Within r²SCAN, Hf₂Pd₉Al in P4/mmm is found to have a volume of 15.4 Å³/atom. Cs₃OsF₇ in P4/mbm was studied in r²SCAN, where its d_NN(Os–F) equals 1.94 Å and its d_NN(Cs–F) equals 2.95 Å. Within r²SCAN, Ti₄FeZn₃ in P4/mmm is found to have a heat of formation of -0.24 eV/atom. Within r²SCAN+U, FeInGaO₄ in Imma is found to have an iron 3d occupation number per atom of 6.2, a centre of gravity of the occupied Fe 3d states with respect to the top of the valence band of -3.36 eV, an indium 5s occupation number per atom of 0.5, a centre of gravity of the occupied In 5s states with respect to the top of the valence band of -6.60 eV, an indium 5p occupation number per atom of 0.7 and a centre of gravity of the occupied In 5p states with respect to the top of the valence band of -5.03 eV. Within r²SCAN, NaCuHfS3 in Cmcm is found to have a cohesive energy with SOC of 4.69 eV/atom. Within r²SCAN+rVV10 shifted to the HSE06 gap, RbLiNpBr₅ in C2/c is found to have a n(589 nm) at 7° from c of 1.71, a refractive index at 589 nm nearly normal to the bc plane of 1.73 and a refractive index n_b at 589 nm of 1.75. Ba₅As₂O₂ in Ima2 was studied in r²SCAN+rVV10 shifted to the HSE06 gap, where its calculated blueshift of the absorption onset from the bandgap equals 0.10 eV, its threshold energy for direct absorption of 10 per micrometer equals 2.17 eV, its direct optical absorption coefficient α at λ = 589 nm equals 5.4 per μm and its photovoltaic efficiency limit of a 0.5 μm film from direct optical transitions equals 24.4 %. Within r²SCAN+rVV10, K₃CeBr₇ in Cm is found to have a calculated minimum direct energy gap of 0.60 eV. Within r²SCAN+rVV10, Sr₂PtGa in R3m is found to have an unscreened Drude ħω_p of 4.21 eV, a minimum principal-axis bare plasma energy ħω_p,min of 3.51 eV, an energy of the lowest plasmon mode of 6.94 eV, a −ε′/ε″ (633 nm) of 0.89, a solar energy absorption of an opaque layer of 40 % and a visible transmittance T_vis at a film thickness of 10 nm of 51 %. C₈H₁₂Cd₂O₁₁ in P-1 was studied in r²SCAN+rVV10, where its Pugh ratio (K/G) equals 2.12, its longitudinal acoustic velocity equals 4.51 km s⁻¹, its transverse speed of sound equals 2.43 km s⁻¹, its average elastic wave velocity v_m equals 2.71 km s⁻¹, its Debye temperature equals 388 K and its κ_L,min equals 1.2 W/(m·K). Y₄CuAl₁₂ in Im-3m was studied in r²SCAN, where its d_NN(Cu–Al) equals 2.50 Å, its distance between nearest aluminum atoms equals 2.80 Å and its d_NN(Y–Al) equals 3.04 Å. Within r²SCAN, Na₃NpO₄(OH)₂·2H₂O in P2₁/c is found to have a hydrogen 1s occupation number per atom of 0.3 and a centre of gravity of the occupied H 1s states with respect to the top of the valence band of -6.34 eV. Within r²SCAN, HfNbN in P4/nmm is found to have a real part of the dielectric constant at a wavelength of 633 nm of -8.6 and an optical dielectric constant (imaginary part, 633 nm) of 13. Within HSE, KPd₂Se₃ in R-3m is found to have a calculated minimum direct energy gap of 1.20 eV, a calculated fundamental gap including spin–orbit effects of 1.07 eV and a calculated lowest direct energy gap with spin–orbit effects of 1.07 eV. Fr₂NaAlH₆ in Fm-3m was studied in r²SCAN, where its density-of-states mass of conduction electrons equals 0.37 m0, its N_c at 300 K equals 5.7e+18 cm⁻³, its ΔE to next CB equals 3.68 eV, its hole eff. mass equals 2.4 m0, its hole density-of-states effective mass equals 4.3 m0 and its N_V (300 K) equals 2.2e+20 cm⁻³. In experiments on Ag8SiS6 (Pna21), the volume is 19.59 Å³/atom (diffraction). argyrodite-type Ag₈SiS₆ in Pna2₁ was studied in r²SCAN, where its volume equals 19.8 Å³/atom. Within r²SCAN+rVV10, Zn₂SnSb₂ in I4cm is found to have an orbital-resolved DOS at E_F for Zn 3d (eV⁻¹ per Zn atom) of 0.009, an orbital-resolved DOS at E_F for Sn 5s (eV⁻¹ per Sn atom) of 0.061, an orbital-resolved DOS at E_F for Sn 5p (eV⁻¹ per Sn atom) of 0.20, an orbital-resolved DOS at E_F for Sb 5s (eV⁻¹ per Sb atom) of 0.013 and an orbital-resolved DOS at E_F for Sb 5p (eV⁻¹ per Sb atom) of 0.34. Within r²SCAN, Ca₂Ni₃PdSb₄ in P-4m2 is found to have a nickel 3d occupation number per atom of 9.0, a mean energy of the filled nickel 3d states measured from the Fermi level of -1.88 eV, a palladium 4d occupation number per atom of 9.4, a mean energy of the filled palladium 4d states measured from the Fermi level of -3.43 eV, an antimony 5s occupation number per atom of 1.7 and a mean energy of the filled antimony 5s states measured from the Fermi level of -9.90 eV. Within r²SCAN, Cs₃RbAg₂As₂ in Pm is found to have a r²SCAN energy gap without spin-orbit interaction of 1.25 eV. V₂CrB₂ in P4/mbm was studied in r²SCAN, where its unscreened Drude ħω_p equals 3.04 eV, its minimum principal-axis bare plasma energy ħω_p,min equals 2.98 eV, its solar energy absorption of an opaque layer equals 41 %, its visible transmittance T_vis at a film thickness of 10 nm equals 18 %, its width of the energy range where the principal components of Re ε differ in sign equals 0.00 eV and its mean imaginary dielectric constant ε₂ due to interband transitions at wavelengths of 800 to 2500 nm equals 48. Na₃Pu₂ZrS₆ in C2/m was studied in r²SCAN, where its density of states at the Fermi energy equals 0.38 per eV per atom. Within r²SCAN, CaPdSn in Pnma is found to have a single-crystal elastic constant C44 of 37.9 GPa, a single-crystal elastic constant C55 of 18.8 GPa and a single-crystal elastic constant C66 of 22.6 GPa. La₆Rh₃Ag in P2₁/m was studied in r²SCAN, where its calculated energy gap equals 0.00 eV. Within r²SCAN, Li₂MnCrSe₄ in P2/m is found to have a magnetic moment of 0.88 μB/atom.